{"compound": "K6 Se4 Zn1", "space_group": "P63mc", "method": "r2SCAN+rVV10", "volume [Å³/atom]": 31.5}
{"compound": "Ca1 O6 Pb2 Te1", "space_group": "R-3", "method": "r2SCAN+rVV10", "volume [Å³/atom]": 14.2}
{"compound": "Bi5 Hf1 La3", "space_group": "P63/mcm", "method": "r2SCAN+rVV10", "volume [Å³/atom]": 30.1, "experimental value": "volume 29.77 Å³/atom (293 K, diffraction)"}
{"compound": "Hf3 Mg1 Pt2", "space_group": "Fd-3m", "method": "r2SCAN meta-GGA", "volume [Å³/atom]": 19.1}